First-principles data

| crystal | symmetry | case | theory | result | experiment |
|---|---|---|---|---|---|
| Si3Y4 | I-43d, No. 220 | compare: mixture | RPBE | V_RPBE 24.79 A^3/atom; RPBE enthalpy of formation ΔH_f at 0 K -0.741 eV atom⁻¹ | - |
| beta′-RuTa | - | compare: elements | RPBE | V_RPBE 16.23 A^3/atom; RPBE enthalpy of formation ΔH_f at 0 K -0.315 eV atom⁻¹ | volume 15.37 Å³/atom (diffraction) |
| mu-Co6Ta7 | - | compare: mixture | RPBE | V_RPBE 14.63 A^3/atom; RPBE enthalpy of formation ΔH_f at 0 K -0.243 eV atom⁻¹; highest RPBE on-site magnetic moment 0.00 μB | - |
| epsilon-FeSi | P213 | compare: elements | RPBE | V_RPBE 11.20 A^3/atom; RPBE enthalpy of formation ΔH_f at 0 K -0.443 eV atom⁻¹; highest RPBE on-site magnetic moment 0.00 μB | formation enthalpy -18.38 kcal/mol (298 K) |
| AsTe3Y4 | Cmmm, No. 65 | compare: mixture | RPBE | V_RPBE 29.16 A^3/atom; RPBE enthalpy of formation ΔH_f at 0 K -1.377 eV atom⁻¹ | - |
| AlSr2Zn2 | Immm, No. 71 | compare: elements | RPBE | V_RPBE 28.20 A^3/atom; RPBE enthalpy of formation ΔH_f at 0 K -0.224 eV atom⁻¹ | - |
| Hf4TaN4 | I4/m | compare: mixture | RPBE | V_RPBE 12.90 A^3/atom; RPBE enthalpy of formation ΔH_f at 0 K -1.268 eV atom⁻¹ | - |
| CdNiSc4 | F-43m, No. 216 | compare: elements | RPBE | V_RPBE 21.84 A^3/atom; RPBE enthalpy of formation ΔH_f at 0 K -0.292 eV atom⁻¹; highest RPBE on-site magnetic moment 0.00 μB | - |
| HfTa3Si2 | Fmm2 | compare: mixture | RPBE | V_RPBE 17.04 A^3/atom; RPBE enthalpy of formation ΔH_f at 0 K -0.579 eV atom⁻¹ | - |
| Ge23O44(CO4) | C2 | compare: mixture | RPBE | V_RPBE 14.69 A^3/atom; RPBE enthalpy of formation ΔH_f at 0 K -1.423 eV atom⁻¹ | - |
| Cd2Nb2O7 | Fd-3m | compare: mixture | RPBE | V_RPBE 13.47 A^3/atom; RPBE enthalpy of formation ΔH_f at 0 K -1.961 eV atom⁻¹ | volume 12.67 Å³/atom (diffraction) |
| NiRh5Ta2 | Pbam, No. 55 | compare: elements | RPBE | V_RPBE 14.65 A^3/atom; RPBE enthalpy of formation ΔH_f at 0 K -0.561 eV atom⁻¹ | - |
| BaBiCu | P6_3/mmc, No. 194 | compare: mixture | RPBE | V_RPBE 32.89 A^3/atom; RPBE enthalpy of formation ΔH_f at 0 K -0.564 eV atom⁻¹ | volume 30.43 Å³/atom (diffraction) |
| Sc5Se6 | C2/m | compare: mixture | RPBE | V_RPBE 22.69 A^3/atom; RPBE enthalpy of formation ΔH_f at 0 K -1.613 eV atom⁻¹ | - |
| BaIn2 | Imma, No. 74 | compare: elements | RPBE | V_RPBE 35.00 A^3/atom; RPBE enthalpy of formation ΔH_f at 0 K -0.473 eV atom⁻¹ | - |
| Cu2Sn | P4/nmm, No. 129 | compare: elements | RPBE | V_RPBE 16.89 A^3/atom; RPBE enthalpy of formation ΔH_f at 0 K 0.021 eV atom⁻¹ | - |